DFT results

r2SCAN meta-GGA run on monoclinic MnSrN2 (space group P21/c, no. 14) finished: electron DOS effective mass = 3.0 m_e, effective density of states in the conduction band at 300 K = 1.3e+20 cm^-3, separation between the lowest conduction band and the next one of the same spin = 0.22 eV, valence-band hole effective mass = 1.5 m_e, DOS effective mass m*_DOS (holes) = 6.1 m_e, hole effective density of states (Nv) at 300 K = 3.8e+20 cm^-3
r2SCAN meta-GGA run on orthorhombic Pd3Sc2 (space group Cmcm, no. 63) (remark: metallic, and in good metals electrons carry most of the heat) finished: K/G = 4.40, longitudinal speed of sound = 4.55 km/s, transverse speed of sound = 1.90 km/s, mean sound velocity v_m = 2.15 km/s, Debye temperature (Θ_D) = 248 K, minimum lattice thermal conductivity κ_min = 0.70 W/m·K
r²SCAN+rVV10 run on monoclinic C9H10N2O4S (space group P21, no. 4) finished: average volume of carbon atoms by Bader partitioning = 8.5 Å3, average volume of hydrogen atoms by Bader partitioning = 4.8 Å3, average volume of oxygen atoms by Bader partitioning = 15.2 Å3, average volume of nitrogen atoms by Bader partitioning = 16.8 Å3, average volume of sulfur atoms by Bader partitioning = 23.9 Å3
r2SCAN meta-GGA run on La2ScPd3Sn4 (space group P-4m2) finished: ρλ along the worst axis = 93.5 ×10⁻¹⁶ Ω m²
r²SCAN+rVV10 shifted to the HSE06 gap run on hexagonal PrCeH2Cl4 (space group P-6m2, no. 187) finished: n_o(589 nm) = 1.85, n (E ∥ c, λ = 589 nm) = 1.74
r²SCAN+U run on monoclinic Co3FeP4O16 (space group Pm, no. 6) finished: computed slope of the minimum direct gap vs. ln(V/V_0) = -1.00 eV, slope of ln(magnetic moment) vs. ln(volume) = 0.03, hydrostatic bulk modulus = 60.2 GPa
r2SCAN meta-GGA run on orthorhombic WNb2Ta3 (space group Imma, no. 74) finished: DOS(E_F) (with SOC) = 1.13 per eV per atom, SOC-corrected cohesive energy = 7.17 eV per atom
r2SCAN meta-GGA run on HfZrW4 (space group F-43m) finished: atomic volume = 18.4 Å³/atom
r²SCAN + SOC run on Tl3YI6 (space group C2) finished: SOC-induced valence-band spin splitting = 19 meV, k-linear spin-splitting coefficient of the valence band = 0.28 eV Å, CB spin splitting = 0.00 meV, CB spin-splitting coefficient α = 0.11 eV Å
GW (G0W0 from r²SCAN) run on tetragonal TaO5P (space group P4/n, no. 85) finished: computed minimum direct energy gap = 6.85 eV, quasi-particle pole strength at the valence band top = 0.78, quasiparticle residue at the bottom of the conduction band = 0.81, computed band gap with SOC = 6.33 eV, computed minimum direct band gap with spin-orbit coupling = 6.83 eV
r²SCAN+U run on perovskite URbO3 finished: max. atomic-sphere spin moment m_s = 0.94 μ_B; vs observed: ordered moment = 0.2 μB (for U, roughly, at a low temperature, by neutron diffraction, on a powder)
r²SCAN+rVV10 run on orthorhombic TaSr3P3O (space group Pnma, no. 62) finished: K/G = 2.04, longitudinal speed of sound = 4.50 km/s, transverse speed of sound = 2.45 km/s, mean sound velocity v_m = 2.73 km/s, Debye temperature (Θ_D) = 274 K, minimum lattice thermal conductivity κ_min = 0.59 W/m·K
r²SCAN+rVV10 run on orthorhombic Ba3GeCl2 (space group Immm, no. 71) finished: optical absorption per unit volume of a small spherical particle in water between 400 and 700 nm = 18 μm²/μm³, optical absorption per unit volume of a small spherical particle in water between 700 and 1350 nm = 7.3 μm²/μm³
r2SCAN meta-GGA run on monoclinic MoNb10 (space group C2/m, no. 12) finished: niobium 4d occupation number per atom = 4.2, occupied Nb 4d band center relative to the Fermi level = -1.70 eV, molybdenum 4d occupation number per atom = 5.3, occupied Mo 4d band center relative to the Fermi level = -1.87 eV
r2SCAN meta-GGA run on CaRh2In (space group P4/mmm) finished: N(E_F) = 0.39 per eV per atom
r²SCAN+rVV10 run on tetragonal SnSr2As2 (space group P4/mbm, no. 127) finished: electric field gradient (EFG) V_zz at arsenic nuclei = -23.1 ×10²¹ V/m², EFG asymmetry (As) = 0.72, modulus of the arsenic nuclear quadrupole coupling e²Qq/h = 174 MHz, As NQR frequency ν_NQR (highest line) = 93.9 MHz
r2SCAN meta-GGA run on tetragonal AlNi6As (space group P4/mmm, no. 123) finished: Ni 3d PDOS at E_F (states/eV/Ni atom) = 0.69, Al 3p PDOS at E_F (states/eV/Al atom) = 0.056, As 4s PDOS at E_F (states/eV/As atom) = 0.001, As 4p PDOS at E_F (states/eV/As atom) = 0.13
r²SCAN + SOC run on MgTlF3 fluoroperovskite finished: electronic band gap at the r2SCAN+SOC level = 4.41 eV
r²SCAN+rVV10 run on Pb3EuI8 (space group R-3m) finished: in-plane (ab) electron effective mass = 0.28 m_e, electron effective mass along [001] = 16 m_e
r²SCAN+rVV10 run on rhombohedral PrKS2 (space group R-3m, no. 166) finished: electron DOS effective mass = 1.4 m_e, effective density of states in the conduction band at 300 K = 4.1e+19 cm^-3, gap to the next-higher conduction band = 2.44 eV, valence-band hole effective mass = 0.96 m_e, DOS effective mass m*_DOS (holes) = 1.8 m_e, hole effective density of states (Nv) at 300 K = 5.9e+19 cm^-3
r2SCAN meta-GGA run on tetragonal Ni4YCaSi4 (space group P4/mmm, no. 123) finished: reflectance at 450 nm = 38 %, reflectance at 550 nm = 39 %, reflectance at 633 nm = 52 %, reflectance at 650 nm = 54 %
r2SCAN meta-GGA run on CaPd4Al6 (space group P-6m2) finished: ε_1 at 633 nm = -12, Im(ε) at 633 nm = 12
r²SCAN+rVV10 run on monoclinic C6H8NO3P (space group P21, no. 4) finished: electric field gradient (EFG) V_zz at phosphorus nuclei = 3.25 ×10²¹ V/m², EFG asymmetry (P) = 0.07, electric field gradient (EFG) V_zz at nitrogen nuclei = 3.40 ×10²¹ V/m², EFG asymmetry (N) = 0.22, modulus of the nitrogen nuclear quadrupole coupling e²Qq/h = 1.68 MHz, N NQR frequency ν_NQR (highest line) = 1.35 MHz
r2SCAN meta-GGA run on orthorhombic Al4RuCa (space group Pmma, no. 51) finished: electric field gradient (EFG) V_zz at calcium nuclei = -2.26 ×10²¹ V/m², EFG asymmetry (Ca) = 0.98, modulus of the calcium nuclear quadrupole coupling e²Qq/h = 2.23 MHz, Ca NQR frequency ν_NQR (highest line) = 0.428 MHz